First-principles data

rMS-RPBEl predicts that NbTi₃Si₂Ge₂ (space group Pm) (remark: doubtful: it includes the strain energy of another functional's geometry) has an enthalpy of formation of -0.62 eV atom⁻¹.

PET-OMat-S (machine-learned potential) gives HfSi₄C₅ (space group Cm) a K_0 of 138 GPa.

PET-OMat-S (machine-learned potential) predicts that VCo₃Al₂ (space group P4/mmm) (-2.4% [001] uniaxial strain) has an E_strain of 2.837 meV per atom and a uniaxial stress σ (positive in tension) of -3.227 GPa.

r2SCAN predicts that lanthanum pyrosilicate (La₂Si₂O₇) (space group C2/m) has a m_e* of 0.68 mₑ.

LDA predicts that Ca₂AuP (space group Fm3̄m) has an enthalpy of formation of -0.98 eV atom⁻¹.

r2SCAN+rVV10 gives ZrNi₂Cd₃ (space group P6/mmm) a volume of 17.5 Å³ per atom.

r2SCAN gives Cs2RbKCl3F (space group Pm) a volume of 35.1 Å³ per atom.

LAK gives Sn₃Se₂ (space group I4/mmm) (remark: doubtful: it includes the strain energy of another functional's geometry) an enthalpy of formation of 0.06 eV atom⁻¹.

PBEsol gives InGaBi2 (space group I-42d) a density of states within about 0.2 eV of the Fermi energy of 0.086 states/eV per atom, an arithmetic mean of the Voigt and Reuss shear moduli of 17.02 GPa, a Young's modulus E in the Hill approximation of 44.54 GPa, a C11 of 53.97 GPa, a C12 of 31.26 GPa and a C13 of 31.19 GPa.

PET-OMAD-S (machine-learned potential) predicts that ZnInGa (space group P4/nmm) has a C44 of 14.34 GPa, a ν_H of 0.354, a polycrystalline longitudinal sound velocity of 3.264 km s⁻¹, a polycrystalline shear wave velocity of 1.553 km s⁻¹ and a Debye temperature from elastic wave velocities of 193.8 K.

evGW@r2SCAN predicts that Rb₂MgH₄ (space group I4/mmm) (lattice parameters set to Cs₂MgH₄ values) has a calculated smallest direct gap of 6.610 eV.

HSE12 predicts that SrGa₂S₂Se₂ (space group Cccm) has a calculated smallest direct gap of 3.651 eV, an orientationally averaged effective hole mass (harmonic average) of 0.718 mₑ, an arithmetic mean of the Voigt and Reuss shear moduli of 21.47 GPa, a Young's modulus E in the Hill approximation of 53.42 GPa, a ν_H of 0.244 and a polycrystalline longitudinal sound velocity of 3.903 km s⁻¹.

HSE06 gives Fr4ZnP2 (space group R-3m) a calculated smallest direct gap of 1.249 eV.

r2SCAN-L gives Zr8AlIn (space group P4/m) a calculated band gap E_g of 0.00 eV.

r2SCAN gives manganese(II) carbodiimide (MnCN₂) (space group P6̄m2) a calculated band gap E_g of 1.52 eV. In experiments on MnCN2 (R-3m), the band gap is 3.4 eV (powder, 295 K, N K-edge X-ray emission and absorption).

PBEsol predicts that MgSc2Zr (space group P4mm) has an electron-phonon resistivity at 300 K of 57.8 uOhm cm.

MACE-MPA-0 (machine-learned potential) gives Li₂GaBO₄ (space group I4̄) a volume of 9.3 Å³ per atom.

LAK predicts that Ba₂CdTe₂F₂ (space group P4̄m2) (remark: doubtful: it includes the strain energy of another functional's geometry) has an enthalpy of formation of -2.58 eV atom⁻¹.

LDA gives YCN₂F (space group Cmcm) a lowest optical-branch frequency at the BZ center (negative for an imaginary mode) of 139.1 cm-1.

r2SCANh gives InGaAl2P2Sb2 (space group P2) a volume of 25.7 Å³ per atom.

PET-MAD-S 1.6 (machine-learned potential) predicts that Na₄BaSb₂ (space group R3̄m) has an enthalpy of formation of -0.78 eV atom⁻¹.

r2SCAN gives ferroelectric LiNbO3 (space group R3c) (+1% biaxial strain in the (11-20) plane) a volume of 10.7 Å³ per atom. In experiments on unstrained LiNbO3 (R3c), the volume is 10.62 Å³/atom (293 K, diffraction).

r2SCAN predicts that Ba₂CdCaSe₄ (space group P2/m) has an average distance from the Cd site to its 6 nearest neighbors of 2.973 Å.

r2SCAN0 gives PtSiS (space group Pca21) (at 10 GPa) a calculated smallest direct gap of 3.459 eV.